With DFT-PBE, we obtain for rhombohedral ScInN$_2$ [R$\bar{3}$m] (remark: doubtful) an electron effective mass of 0.22 m_e. Calculations on Ca2SnPBr3 [P4/mmm] (+0.75% uniaxial strain along [100]) with DFT (r2SCAN) yield a volume of 29.8 Å³/atom. With DFT (LDA), we obtain for a 2D sheet of MnFeP$_2$Se$_6$ a magnetic moment of 0.50 μB/atom. Calculations on AsB3O6 [C2] (+2% uniaxial strain along [001]) with GLLB-SC (remark: doubtful) yield a hole mass (harmonic mean over directions) of 3.930 m_e. Calculations on SrCaTi2O6 [I-42m] with DFT (LDA) yield a lattice constant a of 5.356 Å, a lattice constant c of 7.757 Å, a density of 4.766 g/cm³ and a mean distance to the nearest neighbour of 2.040 Å. With DFT-PBEsol, we obtain for TaMo5 [P2/m] a density of states within about 0.2 eV of the Fermi level of 0.495 states/eV per atom. With HSE06@PBE, we obtain for InGaAlN3 [Cc] (+1.2% biaxial strain in the (100) plane) a theoretical smallest direct gap of 2.707 eV. Calculations on a 2D sheet of tantalum disulphide (biaxially strained in plane by +2%) with MACE-MPA-0 (machine-learned potential) yield an energy relative to the unstrained cell of 9.299 meV/atom and a mean in-plane stress, positive in tension of 2.141 N/m. Calculations on cubic tetracobalt nitride [Pm$\bar{3}$m] with DFT-PBE yield a theoretical band gap of 0.00 eV. With hybrid DFT (HSE06), we obtain for a 2D sheet of Zr$_2$S$_3$Se (biaxially strained in plane by -0.8%) an electron affinity of 5.52 eV. Calculations on orthorhombic InAlPSb [Pmm2] ([010], [100] shear strain component = +4.5%) with LAK yield an energy relative to the unstrained cell of 3.992 meV/atom and a shear stress of 1.036 GPa. Calculations on germanium with DFT-PBE yield a volume of 23.9 Å³/atom. Experiment gives it a volume of 22.64 Å³/atom (298 K, diffraction). Calculations on cubic PdMg$_3$ [Pm$\bar{3}$m] with PET-OMat-S (machine-learned potential) yield a bulk modulus of 61 GPa. Calculations on Au2Se3 [Fdd2] with DFT (LDA) yield a theoretical band gap of 0.00 eV. With DFT-PBE, we obtain for Cr2FeRuN [P4/mmm] a density of states within about 0.2 eV of the Fermi level of 1.192 states/eV per atom. With DFT-PBEsol, we obtain for fluoroperovskite TlCaF$_3$ a Poisson's ratio (Hill average) of 0.307, a longitudinal speed of sound in a polycrystal of 3.979 km/s, a transverse speed of sound in a polycrystal of 2.098 km/s and an elastic Debye temperature of 269.6 K.